Calculated properties

| Crystal | Space group | System | observed | Functional | Result |
|---|---|---|---|---|---|
| AlCd₂AgTe₄ | I4̄2m, no. 121 | biaxially strained by +3% in the (001) plane | - | DFT-HSE06 | theoretical lowest direct band-gap energy E_dir 1.638 eV; strain energy 7.666 meV per atom; mean biaxial stress (tension positive) 1.210 GPa |
| WKCsO₂F₄ | Cm, no. 8 | biaxially strained by +1.5% in the (001) plane | - | RS-DDH | theoretical lowest direct band-gap energy E_dir 6.918 eV |
| TaAlSr₂O₆ | R3̄, no. 148 | at the lattice parameters of Ca₂AlTaO₆ | - | DFT-r2SCAN | theoretical lowest direct band-gap energy E_dir 4.285 eV |
| VNbMgO₂F₈ | Cm, no. 8 | +3.6% uniaxial deformation along [100], cell otherwise fixed | - | DD-PBE0 | theoretical lowest direct band-gap energy E_dir 7.738 eV |
| HgCd₂S₂Te | Imm2, no. 44 | +3% biaxial strain in (010), no Poisson relaxation | - | MVS | theoretical lowest direct band-gap energy E_dir 1.264 eV |
| LiLaTe2 | R-3m | - | - | TASK | theoretical lowest direct band-gap energy E_dir 3.020 eV |
| Zn₂SrAs₂ | P3̄m1, no. 164 | - | - | SOGGA11-X | theoretical lowest direct band-gap energy E_dir 2.706 eV |
| Zn₂Pb₃Se₂Te₃ | R3m, no. 160 | at the lattice parameters of Hg₃Zn₂Se₂Te₃ | - | PBE0 | theoretical lowest direct band-gap energy E_dir 1.687 eV |
| NaC2S2 | C2/m | - | - | DFT-HSE06 | theoretical lowest direct band-gap energy E_dir 2.167 eV |
| Cd₄SSe₂Te | P4̄m2, no. 115 | at 4 gigapascals | - | DFT-r2SCAN | theoretical lowest direct band-gap energy E_dir 1.112 eV |
| ZrSe₂ | Pbca, no. 61 | - | ZrSe2 (P-3m1): smallest direct gap 1.61 eV | GW (G0W0@r2SCAN) | theoretical lowest direct band-gap energy E_dir 1.306 eV |
| SnSi₇ | Cm, no. 8 | biaxially strained by -0.8% in the (001) plane | - | GW (G0W0@HSE06) | theoretical lowest direct band-gap energy E_dir 1.183 eV |
| Mg₂BaSeS₂ | Immm, no. 71 | uniaxial strain ε = +1.5% along [001] | - | optB88-vdW | theoretical lowest direct band-gap energy E_dir 1.803 eV |
| Zn₂CdCaS₄ | Amm2, no. 38 | +1.5% uniaxial deformation along [100], cell otherwise fixed | - | DFT-HSE06 | theoretical lowest direct band-gap energy E_dir 2.739 eV |
| ZnBaO₂ | Cmcm, no. 63 | - | - | DFT-HSE06 | theoretical lowest direct band-gap energy E_dir 3.849 eV |
| GeSi3O8 | P-4 | - | - | DFT-HSE06 | theoretical lowest direct band-gap energy E_dir 7.132 eV |
| CuCsSe | Cmcm, no. 63 | - | - | PBEsol+U | theoretical lowest direct band-gap energy E_dir 1.985 eV |
| Pb3S2BrCl | Cm | - | - | DFT-HSE06 | theoretical lowest direct band-gap energy E_dir 2.135 eV |
| HgMgTe₂ | Pmn2₁, no. 31 | - | - | DD-PBE0 | theoretical lowest direct band-gap energy E_dir 1.262 eV |
| zinc-blende BeSe | F-43m | -1.2% biaxial strain in the (111) plane | unstrained BeSe (zincblende, F-43m): smallest direct gap 5.5 eV (direct gap at zone centre) | evGW0@r2SCAN | theoretical lowest direct band-gap energy E_dir 6.153 eV |
| Mg₅Cd₃S₆Se₂ | P3m1, no. 156 | - | - | DFT-HSE06 | theoretical lowest direct band-gap energy E_dir 2.240 eV; reciprocal of the direction-averaged inverse hole effective mass 0.491 m_0 |
| CdMg₄S₅ | R3m, no. 160 | - | - | DFT-HSE06 | theoretical lowest direct band-gap energy E_dir 3.349 eV |
| RbCaH2F | P4/mmm | +1.6% uniaxial strain along [100], other dimensions held | - | DFT-r2SCAN | theoretical lowest direct band-gap energy E_dir 3.573 eV |
| AgAuS | P21/m | +2% biaxial strain in the (100) plane | - | r2SCANh | theoretical lowest direct band-gap energy E_dir 0.809 eV |
| Al₂MgGeN₄ | I4̄2m, no. 121 | - | - | B3LYP | theoretical lowest direct band-gap energy E_dir 5.231 eV |
| IrKSe₂ | R3̄m, no. 166 | - | - | DD-r2SCANH | theoretical lowest direct band-gap energy E_dir 1.976 eV |
| MgZnSe2 | P-4m2 | +2.25% biaxial strain in the (001) plane | - | DFT-HSE06 | theoretical lowest direct band-gap energy E_dir 2.731 eV |
| AgNaC₂ | P4/mmm, no. 123 | - | - | vdW-DF2 | theoretical lowest direct band-gap energy E_dir 1.910 eV |
| InScSe₃ | P2₁/m, no. 11 | - | - | DFT-HSE06 | theoretical lowest direct band-gap energy E_dir 1.992 eV; reciprocal of the direction-averaged inverse hole effective mass 0.400 m_0 |
| AgAuBr2Cl2 | P-1 | -3% biaxial strain in the (001) plane | - | r2SCAN+D3(BJ) | theoretical lowest direct band-gap energy E_dir 0.511 eV |
| AlInSi2S6 | Cm | +2.4% uniaxial strain along [100] | - | MVS | theoretical lowest direct band-gap energy E_dir 2.165 eV |
| Ga3P2As | Pmn21 | - | - | SOGGA11-X | theoretical lowest direct band-gap energy E_dir 3.847 eV |